DFT results

formula	space group	system	measured	theory	remark	result
L10 NiFe	No. 123	(001)-plane biaxial strain: +2%, cell clamped out of plane	unstrained NiFe (alloy, Fm-3m): ordered moment = 2.6 μB (for Fe, neutron diffuse scattering)	DFT-LDA	-	density of states within about 0.2 eV of the Fermi level 0.685 states/eV per atom; mean Fermi velocity 4.147 10⁵ m/s; spin polarisation near the Fermi level -39.50 %; largest spin moment on one atom 2.530 μB
TiNb2MoN4	P-3m1	-	-	SCAN	-	density of states within about 0.2 eV of the Fermi level 0.381 states/eV per atom
FeCl2	-	free-standing 2D crystal	-	r2SCAN meta-GGA	-	density of states within about 0.2 eV of the Fermi level 0.737 states/eV per atom; spin polarisation near the Fermi level -100 %; largest spin moment on one atom 3.530 μB
Si2GeSn	No. 160	(10-10) biaxial strain, ε = -3%	-	GGA-PBE	-	density of states within about 0.2 eV of the Fermi level 0.087 states/eV per atom; energy relative to the unstrained cell 20.35 meV/atom; mean in-plane stress, positive in tension -4.424 GPa
Cu	Fm-3m	-	-	GGA-PBEsol	-	density of states within about 0.2 eV of the Fermi level 0.299 states/eV per atom; mean Fermi velocity 10.93 10⁵ m/s
MnFe4Pt2Ni3	No. 6	-	-	GGA-PBE	-	density of states within about 0.2 eV of the Fermi level 0.702 states/eV per atom; spin polarisation near the Fermi level -41.81 %; largest spin moment on one atom 3.352 μB
Ge2As2O5	P-3m1	on the lattice of Ge2Sb2O5	-	DFT-LDA	doubtful	density of states within about 0.2 eV of the Fermi level 0.101 states/eV per atom
Nb2S3Se	P3m1	-	-	GGA-PBE	-	density of states within about 0.2 eV of the Fermi level 0.859 states/eV per atom
Hf3Zr	No. 25	P = 0.5 GPa	-	GGA-PBE	-	density of states within about 0.2 eV of the Fermi level 0.813 states/eV per atom; mean Fermi velocity 3.313 10⁵ m/s
SnPb3	No. 115	-	-	SCAN	-	density of states within about 0.2 eV of the Fermi level 0.232 states/eV per atom
Zr2Ti3N5	C2/m	-0.75% biaxial strain in the (001) plane	-	DFT-LDA	-	density of states within about 0.2 eV of the Fermi level 0.377 states/eV per atom; energy relative to the unstrained cell 2.168 meV/atom; mean in-plane stress, positive in tension -4.678 GPa
C54-TiSi2	-	(001) biaxial strain, ε = +1%	-	r2SCAN meta-GGA	-	density of states within about 0.2 eV of the Fermi level 0.346 states/eV per atom
TaVWN3	No. 38	P = 3 GPa	-	DFT-LDA	-	density of states within about 0.2 eV of the Fermi level 0.403 states/eV per atom
ZrTiGe2Si2	No. 22	(001) biaxial strain, ε = -1.5%	-	GGA-PBE	-	density of states within about 0.2 eV of the Fermi level 0.363 states/eV per atom; energy relative to the unstrained cell 6.944 meV/atom; mean in-plane stress, positive in tension -4.493 GPa
Hf4ZrN5	I4/m	+1.6% biaxial strain in the (001) plane, other dimensions held	-	r2SCAN meta-GGA	-	density of states within about 0.2 eV of the Fermi level 0.311 states/eV per atom; energy relative to the unstrained cell 12.30 meV/atom; mean in-plane stress, positive in tension 10.52 GPa
RhRu2Ag	No. 156	at the lattice parameters of RhCo2Ag	-	GGA-PBEsol	-	density of states within about 0.2 eV of the Fermi level 0.986 states/eV per atom; mean Fermi velocity 3.949 10⁵ m/s
KNi2PBr	No. 107	-	-	TPSS	-	density of states within about 0.2 eV of the Fermi level 0.690 states/eV per atom
CoRh	No. 156	-	-	GGA-PBEsol	-	density of states within about 0.2 eV of the Fermi level 1.333 states/eV per atom; spin polarisation near the Fermi level -15.02 %; largest spin moment on one atom 1.781 μB
SrScB4C4	P4/m	-	-	PBE+SOC	-	density of states within about 0.2 eV of the Fermi level 0.119 states/eV per atom
AgWO3	No. 221	-	-	GGA-PBE	-	density of states within about 0.2 eV of the Fermi level 0.226 states/eV per atom
Cr3Te	No. 225	-	-	PW91	doubtful	density of states within about 0.2 eV of the Fermi level 1.133 states/eV per atom; mean Fermi velocity 2.113 10⁵ m/s; largest spin moment on one atom 2.163 μB
α-Bi	-	uniaxially strained by +3% along [1-100], zero transverse strain	-	AM05	doubtful	density of states within about 0.2 eV of the Fermi level 0.085 states/eV per atom
NbMo3N4	P-6m2	-2% biaxial strain in the (10-10) plane	-	r2SCAN meta-GGA	-	density of states within about 0.2 eV of the Fermi level 0.320 states/eV per atom; energy relative to the unstrained cell 20.18 meV/atom; mean in-plane stress, positive in tension -16.06 GPa
SnGe	No. 69	-	-	GGA-PBEsol	-	density of states within about 0.2 eV of the Fermi level 0.370 states/eV per atom; mean Fermi velocity 9.366 10⁵ m/s